compound & space group & system & method & remark & result & experiment \\
\hline
Sr$_{2}$TiN$_{2}$Br$_{2}$ & I4/mmm & under uniaxial strain of +1.6% in the [001] direction, other dimensions fixed & PBEsol & doubtful: the gap is so narrow that the bands may be crossed or inverted & calculated lowest direct bandgap 0.425 eV & - \\
HfTiSn$_{3}$S$_{5}$Se$_{5}$ & P3m1 & under biaxial strain of -2.25% in the (0001) plane & PBE+D3(BJ) & - & lattice constant a 3.600 Å; c 29.80 Å; mass density 5.648 g/cc; average nearest-neighbor distance 2.581 Å; d$_{min}$(Se–first shell) 2.659 Å; longest Se bond length in the first coordination shell 2.672 Å & - \\
InGaAs2 & P3m1 & - & PBEsol+D3 & - & cell volume per atom 25.4 Å^3/atom & - \\
TiNbNi$_{4}$Al$_{2}$ & R$\bar{3}$m & - & PBE & - & mass density 6.777 g/cc; average nearest-neighbor distance 2.551 Å; lattice constant a 4.195 Å; c 20.71 Å; average of the 8 shortest interatomic distances from the Ni site 2.576 Å & - \\
Ge5SnN8 & Pm & +1% biaxial strain in the (100) plane & PBEsol & - & calculated lowest direct bandgap 1.193 eV & - \\
In$_{6}$CS & P$\bar{6}$m2 & - & PBE & - & cell volume per atom 28.2 Å^3/atom & - \\
ScAlO$_{3}$ & R3 & under biaxial strain of -0.5% in the (0001) plane & PET-MAD-S 1.6+D3(BJ) (machine-learned potential) & - & cell volume per atom 9.9 Å^3/atom & unstrained ScAlO3 (Pnma): volume = 9.30 Å³/atom (diffraction) \\
CdCr$_{2}$Se$_{4}$ spinel & - & - & HSEsol & - & maximum atom-resolved spin moment 3.141 μ_B & - \\
MoRe & Cmmm & - & r2SCAN & doubtful: it includes the strain energy of another functional's geometry & formation energy from the elements 0.07 eV per atom & - \\
LiAgF$_{2}$ & C2/m & - & PBEsol & - & cell volume per atom 11.7 Å^3/atom & - \\
ordered Bi$_{2}$S$_{1.5}$Te$_{1.5}$ & - & two-dimensional (2D) nanosheet & PBEsol & - & lattice constant a 4.153 Å; lattice constant b 7.119 Å; average nearest-neighbor distance 2.840 Å; geometric thickness (center to center of the outermost atoms) 7.786 Å; d$_{min}$(S–first shell) 2.692 Å; longest S bond length in the first coordination shell 3.176 Å & - \\
Ga$_{2}$S$_{2}$Se & Imm2 & - & GW (G₀W₀@PBE) & - & calculated band-gap energy 1.62 eV & - \\
InScO$_{3}$ & Cm & constrained to the InGaO$_{3}$ lattice & LDA & - & electron effective mass m* 0.37 m0 & - \\
SnSiS2Te2 & Pm & - & PBE+D3(BJ) & doubtful & cell volume per atom 24.2 Å^3/atom & - \\
Co2Pd4Ge2Si & Pm & - & PET-OMat-S (machine-learned potential) & - & compression modulus 151 GPa & - \\
ordered Na$_{0.75}$Li$_{0.25}$I & R$\bar{3}$m & - & PBE & - & compression modulus 16 GPa & - \\
InBSb$_{2}$ & R3m & - & AM05 & - & cell volume per atom 25.7 Å^3/atom & - \\
Lu$_{4}$GdPd$_{2}$In$_{4}$ & Pbam & - & PBE+U & - & formation energy from the elements -0.69 eV per atom & - \\
V$_{6}$CoCu & P$\bar{6}$m2 & - & r2SCAN & doubtful: it includes the strain energy of another functional's geometry & formation energy from the elements 0.16 eV per atom & - \\
ilmenite-type NaNbO$_{3}$ & R$\bar{3}$ & - & MACE-MPA-0 (machine-learned potential) & - & arithmetic mean of the Voigt and Reuss shear moduli 35.60 GPa; polycrystalline Young's modulus (Hill) 90.95 GPa; C$_{11}$ 169.3 GPa; C$_{12}$ 75.19 GPa; C$_{13}$ 21.59 GPa; C$_{33}$ 89.80 GPa & - \\
SnTe$_{2}$ & - & two-dimensional (2D) nanosheet & r2SCAN+SOC & without LO-TO splitting & top zone-centre optical mode 196 cm^-1 & - \\
PbZnSSe & P3m1 & constrained to the PbCdSSe lattice & PBE+U & doubtful & electron effective mass m* 0.40 m0 & - \\
epsilon-InSe & P-6m2 & - & PET-OMAD-S+D3(BJ) (machine-learned potential) & - & compression modulus 36 GPa & InSe (3-layer polytype, R3m): bulk modulus = 35 GPa (ultrasonic measurement) \\
Au$_{3}$In & Pmmn & [100] axis strained uniaxially by +2.4% & PET-MAD-S 1.6 (machine-learned potential) & - & cell volume per atom 18.7 Å^3/atom & unstrained Au3In (Pmmn): volume = 17.98 Å³/atom (diffraction) \\
LiMnOS & P3m1 & - & HSE06 & doubtful: the run may have ended in a false, metastable or unconverged electronic or spin state & net magnetization 0.50 Bohr magnetons per atom & - \\
InB$_{7}$P$_{8}$ & P$\bar{6}$m2 & - & LDA & - & calculated band-gap energy 0.00 eV & - \\
NaBiSeTe & P3m1 & - & GW (G₀W₀@PBE) & - & calculated lowest direct bandgap 1.144 eV & - \\
rhombohedral MoS$_{2}$ & - & - & PBE+D3(BJ) & - & calculated lowest direct bandgap 1.786 eV & - \\
ScGe$_{2}$SbSe$_{5}$ & P3m1 & - & GW (G₀W₀@PBE) & - & calculated lowest direct bandgap 0.921 eV & - \\
1T-NbSe$_{2}$ & - & - & PBE+D3(BJ) & - & lowest optical phonon frequency at Γ (imaginary shown as negative) 149.8 cm^-1 & - \\
GeS$_{2}$ & P4$_{2}$/nmc & - & GW (G₀W₀@PBE) & - & calculated lowest direct bandgap 2.337 eV & - \\
As$_{2}$Se$_{3}$ & - & two-dimensional (2D) nanosheet, uniaxial strain ε$_{xx}$ = +1.6%, x ∥ shortest lattice vector & PBEsol & - & electron affinity (EA) 3.78 eV & - \\